DFT results

Crystal & Space group & Case & Functional & Remark & Result & measured \\
\hline
L10 FePt & P4/mmm & - & AM05 & - & spin moment per Fe atom 2.87 μB; spin moment per Pt atom 0.00 μB & ordered moment = 2.8 μB (for Fe, by neutron diffraction, on a bulk sample) \\
CaWO4 & I41/a & - & HSE06+D3 & - & static dielectric constant ε$_0$ 10.3 & static permittivity = 10.7 (powder, microwave permittivity measurement) \\
Ba9SrTi10O30 & P4 & on the r2SCAN+rVV10 structure & DFT (r2SCAN) & of the electrons alone, at long wavelengths & optical refractive index 2.36; Δn 0.120 & - \\
tetragonal lead tungsten oxide & - & - & DFT-PBEsol & - & average volume per atom 14.8 Å³/atom & volume = 14.91 Å³/atom (diffraction) \\